compound	symmetry	case	expt.	functional	remark	atomic volume [Å³ per atom]
CdHgSe2	R3m	-	-	r2SCAN+rVV10	-	29.7
Al4S3Se3	Cm	+1% [001] uniaxial strain	-	PET-OMAD-S+D3(BJ) (machine-learned potential)	-	20.0
Hg2Mn3S2Te3	R3m	-	-	GGA-PBEsol	not the ground state	27.8
La2MnO4	I4/mmm	-	-	r2SCAN meta-GGA	-	14.5
AlGa2In2P5	Imm2	-	-	GGA-PBEsol	-	22.1
IrPt2Al2	P-3m1	at 5 GPa	-	vdW-DF3-opt1	-	14.9
CoV	Pm-3m	-	-	GGA-PBEsol	-	11.7
NbV	P4/nmm	-	-	optPBE-vdW	-	15.9
LaMn2Sb2	P-3m1	-	-	HSE06 hybrid DFT	-	27.4
MoNb3W4	Cm	-	-	HSE06 hybrid DFT	-	16.4
AgGaSc	P63/mmc	-	-	GGA-PBEsol	-	17.8
trigonal BaSi2	-	-2.4% [11-20] uniaxial strain	unstrained BaSi2 (P-3m1): volume 25.20 Å³/atom (diffraction)	rMS-RPBEl	-	25.4